NiAs-type SnCu (space group P6_3/mmc, No. 194), (10-10) slab, 14.1 Å thick film by r²SCAN (remark: doubtful: it includes the strain energy of another functional's geometry) -> surface energy γ 0.90 J/m2
ordered Hf0.5Ti0.5WO4 (space group Cmmm, No. 65), F replacing O (next to 1 Hf and 2 W), substituted fraction x = 1/16 by r²SCAN -> length of lattice vector a 6.649 Å, cell length b 6.998 Å, length of lattice vector c 5.933 Å, ⟨dNN⟩ (dopant site, 3-fold coordination) 2.324 Å, relative change in volume per atom 1.300 %
lead titanium oxide (PbTiO3) (space group Amm2, No. 38) by PBE -> volume 13.1 Å³/atom; vs measured: PbTiO3 (P4mm): volume = 12.62 Å³/atom (298 K, diffraction)
Te8Se (space group C2, No. 5), (1 0 0) slab, 14.8 Å thick film by r²SCAN (remark: doubtful: it includes the strain energy of another functional's geometry) -> surface energy γ 0.08 J/m2
fcc Co, (1 1 1) slab, 4.1 Å thick film by PW91 (remark: doubtful: it includes the strain energy of another functional's geometry) -> surface energy γ 2.02 J/m2; vs measured: Co (Fm-3m): mean surface energy = 1.95 J/m² (solid at melting point)
calcium cadmium iodide (CaCdI4) (space group P2/m, No. 10) by PBE+D3 (remark: doubtful: it includes the strain energy of another functional's geometry) -> formation energy per atom -1.50 eV/atom
ordered In0.2Ga0.4Al0.4As (space group R3m, No. 160), (11-20) slab, 8.2 Å thick film by PBEsol -> VBM depth below vacuum 5.13 eV
ordered Zr0.25Ti0.75Si2 (space group Amm2, No. 38), neutral vacancy on the Si sublattice (next to 4 Si, 3 Ti and 1 Zr), 36 atoms/cell by r²SCAN -> mean outward relaxation of the nearest neighbours around the defect 0.001 Å, largest displacement magnitude among host-lattice atoms 0.132 Å
Sr4MgZnN4 (space group Cmmm), neutral Sr vacancy (site 2 of 2), 30-atom cell by LDA (remark: doubtful: the moment doesn't fit the electron count, so bands are partly filled on this k-mesh) -> total spin magnetic moment of the cell 1.117 μ_B, largest atomic spin magnetic moment 0.248 μ_B
Cd4SeTe3 (space group Cm) by HSE06@PBE -> calculated minimum direct band gap 1.044 eV
ordered Ga0.5Al1.5O3 (space group R3, No. 146) by LDA -> calculated largest gap near EF 4.467 eV, calculated gap between the highest occupied and lowest unoccupied levels 4.467 eV; vs measured: Ga0.5Al1.5O3 (alloy, R-3c): band gap = 7.88 eV (film, XPS energy-loss onset)
thortveitite-type Zn2V2O7, (1 1 0) slab, 10.1 Å thick film by r²SCAN -> E_vac − E_CBM 5.19 eV
ruthenium boride (Ru2B3) (space group P6_3/mmc, No. 194), neutral H interstitial, Ru-rich case, periodic cell with 40 atoms by PET-MAD-S 1.6 (machine-learned potential) -> energy of formation 1.35 eV
indium gallium aluminum nitride (InGa2Al3N6) (space group P1, No. 1), Pb replacing Ga (site 2 of 2), substituted fraction x = 1/4 by PBE+D3(BJ) (remark: doubtful: it includes the strain energy of another functional's geometry) -> substitution energy E_sub 4.24 eV
cubic RbCdF3, neutral vacancy on the Cd sublattice, 40 atoms/cell by LDA (remark: doubtful: the moment doesn't fit the electron count, so bands are partly filled on this k-mesh) -> total spin magnetic moment of the cell 0.955 μ_B, largest atomic spin magnetic moment 0.059 μ_B
TiO2, (110) film, about 13 Å thick by PBE -> calculated minimum direct band gap 2.083 eV
Ge2BiSbTe5 (space group Cm, No. 8) by MACE-MPA-0 (machine-learned potential) -> lowest ω_opt(Γ) (< 0 if imaginary) -73.70 1/cm
orthorhombic GeS, isolated sheet, 4-layer by LDA+SOC -> calculated minimum direct band gap 1.229 eV; vs measured: bulk GeS (Pnma): smallest direct gap = 1.7 eV (single crystal, 20 K, photoreflectance)
L12 TaCo3 (space group Pm-3m, No. 221), (1 1 1) slab, 4.1 Å thick film by PBE -> density of states N(E) averaged over approximately EF ± 0.2 eV 1.855 states/eV per atom
hafnium molybdenum arsenide (HfMoAs4) (space group Cm, No. 8), (0 1 0) slab, 5.0 Å thick film by PBEsol -> workfunction 4.25 eV
cadmium indium selenide (CdIn2Se4) (space group I-42m, No. 121), (1 0 1) slab, 5.2 Å thick film by PBE+D3 -> VBM depth below vacuum 6.18 eV
In2SeS (space group Cm), sheet, 1 layer by revPBE+D3(BJ) (remark: doubtful) -> E_vac − E_CBM 4.08 eV
AlGa3N4 (space group Cm), (010) surface, 4.7 Å film by LDA -> VBM depth below vacuum 5.77 eV
Hf3WAl2C2 (space group P3m1), neutral Hf vacancy (site 2 of 3), 32-atom cell by r²SCAN -> density of states N(E) averaged over approximately EF ± 0.4 eV 0.434 states/eV per atom
scandium indium nitride (Sc5In2N7) (space group C2/m, No. 12), C replacing N (next to 6 Sc), substituted fraction x = 1/14 by PBE -> length of lattice vector a 10.68 Å, cell length b 3.250 Å, length of lattice vector c 9.746 Å, ⟨dNN⟩ (dopant site, 6-fold coordination) 2.296 Å, relative change in volume per atom 0.824 %
SnSb2Te4 (space group R-3m), sheet, 2 layers by optB88-vdW -> VBM depth below vacuum 5.01 eV
Si4Ge3C (space group P-43m, No. 215), In replacing Si, substituted fraction x = 1/16 by PBE -> length of lattice vector a 5.332 Å, ⟨dNN⟩ at the dopant site 2.295 Å, relative change in volume per atom 1.893 %
ZrSiS (space group P4/nmm, No. 129), (1 0 0) slab, 5.3 Å thick film by r²SCAN -> surface energy γ 1.88 J/m2
ordered LiBr0.5Cl0.5 (space group Imma, No. 74), S replacing Br (site 1 of 2), substituted fraction x = 1/8 by PBEsol -> substitution energy E_sub 2.81 eV
ordered Ga0.5Al0.5N (space group Cm, No. 8), neutral vacancy on the Ga sublattice (site 3 of 3), 36 atoms/cell by PBEsol -> mean outward relaxation of the nearest neighbours around the defect 0.155 Å, largest displacement magnitude among host-lattice atoms 0.162 Å
CoAg (space group P-6m2), (11-20) surface, 4.1 Å film by PBE -> density of states N(E) averaged over approximately EF ± 0.2 eV 0.983 states/eV per atom, electron spin polarization in an energy window around EF -62.40 %, largest atomic spin magnetic moment 1.926 μ_B
GaBP2 (space group R3m, No. 160), neutral vacancy on the B sublattice, vs. pure elements, 28 atoms/cell by r²SCAN -> energy of formation 1.64 eV